- BaMnPtO6 (space group P312, #149): DFT-PBEsol computed VBM–CBM gap 0.0 eV
- GeSi4C4Sn (space group Cm, #8), neutral carbon on the silicon site (4-fold site), relative to the pure elements, supercell of 30 atoms: DFT-HSE06 (remark: doubtful: it includes the strain energy of another functional's geometry) energy of formation 4.2 eV
- ScSbTe (space group I4/mmm), (100) surface, 6.2 Å film: DFT-r2SCAN specific surface energy 0.7 J/m2
- orthorhombic TlO4Cl (0 1 0) (space group Pnma, #62), 8.6 Å thick film: DFT-HSE06 electron affinity (EA) 2.4 eV
- kesterite CZGeS: DFT-r2SCAN unit-cell parameter a 5.308 Å, unit cell dimension c 10.52 Å; vs experimental value: a = 5.343, c = 10.511 Å (295 K, neutron powder Rietveld refinement)
- Y2Cu4AlGe3 (space group P-4m2): DFT-PBEsol average DOS within approximately ±0.4 eV of the Fermi level 0.326 states/eV per atom
- CuBO2 (space group I-42d), (110) surface, 12.2 Å film: r²SCAN+D3(BJ)-ATM specific surface energy 0.7 J/m2
- Ba2MnS3 (space group Pnma): DFT-r2SCAN (remark: not the ground state) unit-cell parameter a 8.854 Å, b 4.334 Å, unit cell dimension c 17.17 Å; vs experimental value: a = 8.814, b = 4.302, c = 17.048 Å (diffraction, on the paper's own axes)
- LaRhNiSnSb (1 0 0) (space group P4/nmm, #129), 6.6 Å thick film: SG4 vacuum work function 3.8 eV
- Ti2TaNi (space group P4/mmm, #123): SOGGA (remark: doubtful: it relaxed to a cell whose proportions differ from the given one's by over 8%) E_form -0.2 eV/atom
- Mg2Cd4Te3Se3 (space group P1, #1): r²SCAN+rVV10 computed VBM–CBM gap 1.5 eV
- Ba2LaFeO6 (space group Fm-3m, #225), neutral oxygen monovacancy, relative to the pure elements, supercell of 30 atoms: DFT-r2SCAN (remark: not the ground state) energy of formation 2.2 eV
- Y3Te2Se (space group I4/mmm), (110) surface, 8.9 Å film: DFT-PBEsol vacuum work function 2.8 eV
- HfTiGe (10-10) (space group P-62m, #189), 18.2 Å thick film: BEEF-vdW vacuum work function 4.0 eV
- ScGa5N6 (space group P3m1): WC computed largest energy gap near the Fermi level 2.071 eV, computed HOMO-LUMO energy gap ΔE_HL 2.071 eV
- AlBN2 (space group Pc), (010) surface, 16.9 Å film: r²SCAN+rVV10 ionization potential 5.2 eV
- Ti5Mo3 (space group P4/mmm): DFT-HSE06 average DOS within approximately ±0.2 eV of the Fermi level 1.073 states/eV per atom
- Ba2TaS2Se2 (space group I4/mmm, #139): PET-MAD-S 1.6 (machine-learned potential) second-order elastic constant C44 20.29 GPa, Hill-averaged Poisson ratio 0.278, longitudinal sound velocity v_l (polycrystalline) 4.085 km s⁻¹, v_t (polycrystal) 2.266 km s⁻¹, θ_D from elastic constants 249.8 K
- SbSeCl (space group C2/m), sheet, 4 layers: rVV10 electron band mass 0.26 m_0
- YZr2N3 (space group I4/mmm, #139): DFT-r2SCAN average DOS within approximately ±0.2 eV of the Fermi level 0.260 states/eV per atom
- AcLa2O4I (space group P4/mmm, #123): DFT-HSE06 unit-cell parameter a 4.181 Å, unit cell dimension c 9.967 Å, density 6.631 g cm⁻³, average distance from each atom to its closest neighbor 2.538 Å, average distance from I to its 20 nearest neighbors 3.979 Å
- Mg4ZnSe5 (space group I-4m2, #119): BLYP (remark: doubtful: it includes the strain energy of another functional's geometry) E_form -1.3 eV/atom
- Pd4Au3Sn2 (space group C2/m, #12): r²SCAN+SOC average DOS within approximately ±0.2 eV of the Fermi level 0.300 states/eV per atom
- Ge9C (space group R3m), (11-20) surface, 7.8 Å film: DFT-r2SCAN ionization potential 4.7 eV